Calculations on the (010) surface of VGeSn [Fdd2] (11.2 Å film) with rVV10 yield a net magnetization of 0.22 μB/atom.

With MEAM (force field), we obtain for L12-ordered NiPt3 a V/N of 14.1 Å^3/atom.

With PET-OMat-S (machine-learned potential), we obtain for tetragonal WO3 [P4/ncc] (remark: doubtful) a V/N of 14.3 Å^3/atom. When WO3 (P4/ncc) is measured, the volume is 13.74 Å³/atom (diffraction).

Calculations on Si substituting for Sb in Ga2AsSb [P3m1] (1 in 9) with r2SCAN yield a lattice parameter along the a axis of 4.126 Å, a length of lattice vector c of 6.868 Å, an avg. dopant–NN distance (4 neighbors) of 2.394 Å and a relative change in volume per atom of -2.110 %.

With HSE06@PBE, we obtain for the (100) surface of MgZn2S2Se [I-4m2] (6.0 Å film) a calculated VBM–CBM gap of 3.16 eV.

Calculations on the (11-20) surface of hexagonal Y2O3 [P-3m1] (7.3 Å film) with PBEsol yield an ionization potential (IP) of 4.39 eV.

Calculations on the (110) surface of AlSb (13.2 Å film) with MS2 yield a conduction band minimum below the vacuum level of 4.16 eV. When it is measured, the electron affinity is 3.65 eV (single crystal, (110) face, photoelectric threshold minus gap).

With PBE, we obtain for the (11-20) surface of InScNP [R3m] (7.5 Å film) (remark: doubtful: it includes the strain energy of another functional's geometry) a surface energy of 0.52 J m⁻².

Calculations on the neutral point defect V_{S} (site 3 of 3) in Cd6ZnS7 [R3] (28-atom cell) with PBEsol0 yield a calculated widest DOS gap near the Fermi level E_F of 3.586 eV and a calculated energy gap between occupied and unoccupied states of 3.586 eV.

Calculations on HfZrSi2O8 [Imm2] with PBEsol yield a V/N of 10.2 Å^3/atom.

With CHGNet 0.3.0 (machine-learned potential), we obtain for Y3Ru [Pnma] a V/N of 26.9 Å^3/atom.

With optB88-vdW, we obtain for LuLaTe6 [Amm2] (remark: doubtful) a density of electronic states g(E) within roughly 0.2 eV on either side of the Fermi level of 0.244 states/eV per atom.

Calculations on the neutral point defect Y_{Sc} (site 2 of 4) in YSc4Al2N7 [Cm] (42-atom cell, from the pure elements) with PBE (remark: doubtful: it includes the strain energy of another functional's geometry) yield a defect formation enthalpy ΔH_f of 0.87 eV.

With PBE+D3(BJ), we obtain for TaWS4 [P-6m2] (under +1% of biaxial strain in the (0001) plane) (remark: doubtful: the average over energy may be far from the value at the Fermi level itself, and can even change the other way) a density of electronic states g(E) within roughly 0.4 eV on either side of the Fermi level of 0.330 states/eV per atom.

With PW91, we obtain for the point defect Mn_{Mo} in TaMo [Cmmm] (25% Mn) a density of electronic states g(E) within roughly 0.4 eV on either side of the Fermi level of 0.714 states/eV per atom.

With LDA, we obtain for the (11-20) surface of MnNiTe2 [R-3m] (3.8 Å film) (remark: doubtful) a net magnetization of 0.76 μB/atom.